DFT results

[HSE06] PdAlSb [F-43m]: formation enthalpy = -0.57 eV per atom
[PBEsol] beta-Li3N [P63/mmc]: formation enthalpy = -0.43 eV per atom; vs lab value: Li3N (P6/mmm): formation enthalpy -164.6 kJ/mol (298 K)
[r2SCAN+SOC] rhombohedral LaAuGa2 [R-3m], -3% biaxial strain in the (0001) plane: average volume per atom = 21.5 Å^3/atom
[HISS] orthorhombic K2LiBi [Cmcm]: average volume per atom = 37.6 Å^3/atom
[PBEsol] monoclinic KHS [P21/m], +1.2% biaxial strain in the (001) plane (remark: without LO-TO splitting): ω_max(Γ) = 2554 cm⁻¹
[r2SCAN] tetragonal YPd5Ge [P4/mmm]: near-Fermi-level density of states (DOS, window half-width ≈ 0.2 eV) = 0.149 states/eV per atom
[MACE-MPA-0 (machine-learned potential)] rhombohedral Sn2Pb3Se2Te3 [R3m], -0.8% uniaxial strain along [1-100]: frequency of the lowest Γ-point optical mode (negative values denote imaginary frequencies) = 26.65 cm⁻¹
[WC] tetragonal SiSe2 [I-42d], +1.2% biaxial strain in the (001) plane: average volume per atom = 25.6 Å^3/atom; vs lab value: unstrained SiSe2 (Ibam): volume 28.25 Å³/atom (diffraction)
[HSE06] Y5Sc3O4 [C2]: average volume per atom = 18.4 Å^3/atom
[HSE06] orthorhombic Ti2BC [Amm2] (remark: doubtful: the cell and its end members may not have kept one structure): alloy formation enthalpy from the Cmcm parent compounds TiB and TiC = 161.2 meV per atom
[PBEsol] tetragonal Y2ScInN4 [P4/mmm]: formation enthalpy = -1.35 eV per atom
[r2SCAN] rhombohedral Ga3Al3B2As8 [R3m]: formation enthalpy = -0.28 eV per atom
[HSE06] AgAlO2 [Pna21], +4.5% uniaxial strain along [001]: calculated energy gap = 2.41 eV; vs lab value: AgAlO2 (Pna21): optical gap 2.95 eV (at an unstated temperature, on a powder)
[HSE06] tetragonal La2PtMgN [P4/mmm] (remark: without LO-TO splitting): ω_max(Γ) = 615 cm⁻¹
[PBEsol] rhombohedral CsLaSeTe [R3m]: total (electronic + ionic) dielectric constant = 13.0
[HSE06] LiAgCaPbBr6 [R3] (remark: doubtful: it includes the strain energy of another functional's geometry): alloy formation enthalpy from the R3 parent compounds Li2CaPbBr6 and Ag2CaPbBr6 = 2.083 meV per atom